Calculated properties

| compound | symmetry | theory | theoretical smallest valence-to-conduction band gap at the same k-point [eV] | experimental value |
|---|---|---|---|---|
| ordered In0.8Al0.2P | R3m | TM | 1.180 | In0.8Al0.2P (P63mc): band gap 1.8 eV (nanostructure, 300 K, broad cathodoluminescence peak assigned to the shell) |
| Sr2BaPbTe4 | P2/m | GW (G₀W₀@PBEsol) | 2.737 | - |